When Rb2ThI4Cl2 in C2/m is calculated with r²SCAN+rVV10, the electron density of states mass is 2.7 m_e, the effective density of conduction states at 300 K is 1.1e+20 per cm³, the distance to the next conduction band is 0.07 eV, the hole mass is 2.2 m_e, the hole density of states mass is 3.2 m_e and the effective density of valence states at 300 K is 1.5e+20 per cm³.
We ran r²SCAN on Sc3MnC4 in Immm and found that its net magnetic moment is 0.00 μB/atom.
We ran r²SCAN on Ca8CuZn2 in C2/m and found that its mean Bader charge (Ca) is 1.11 e, its mean Bader charge (Cu) is -3.07 e and its mean Bader charge (Zn) is -2.92 e.
When cubic Laves phase EuRh2 is calculated with r²SCAN, the reflectance (450 nm) is 55 %, the reflectance (550 nm) is 66 %, the reflectance (633 nm) is 69 % and the reflectance (650 nm) is 69 %.
We ran r²SCAN on La2MnPt4Ga3 in P-4m2 and found that its sizes of spin moments (with spin-orbit coupling, Mn) is 3.97 μB.
We ran r²SCAN + SOC on Li2VCl4 in Cmmm and found that its orbital moments (spins along a, V) is -0.022 μB and its orbital moments (spins along b, V) is -0.022 μB.
We ran r²SCAN on Na6WN4 in P63mc and found that its field gradient Vzz (W) is -0.22 ×10²¹ V/m² and its field gradient's asymmetry (W) is 0.00.
We ran r²SCAN+U on Ca2NiTeO6 in P21/c and found that its energy above hull is 0.0 meV/atom, its density is 5.18 g/cm³ and its formation energy with spin-orbit coupling is -2.235 eV/atom.
When FeRh6B3 in Cm is calculated with r²SCAN, the magnetisation is 0.50 T and the spin polarisation at Fermi level is -28 %. Experiment gives FeRh6B3 (alloy, P63mc) a saturation moment per atom of 0.36 μB (magnetisation measurement).
When Sr3Pa2ZrN6 in C2/m is calculated with r²SCAN, the volume is 16.0 Å³/atom.
We ran r²SCAN on Pa2MgSb2N2 in C2/m and found that its electrons per atom (filled shells, Pa 6d) is 2.3, its band centre from the valence band top (filled shells, Pa 6d) is -4.16 eV, its electrons per atom (filled shells, Pa 5f) is 1.6, its band centre from the valence band top (filled shells, Pa 5f) is -2.31 eV, its electrons per atom (filled shells, Sb 5s) is 1.5 and its band centre from the valence band top (filled shells, Sb 5s) is -9.25 eV.
When Al2C in P-3m1 is calculated with r²SCAN, the interband ε2 (3 eV) is 12 and the interband ε2 (5 eV) is 8.2.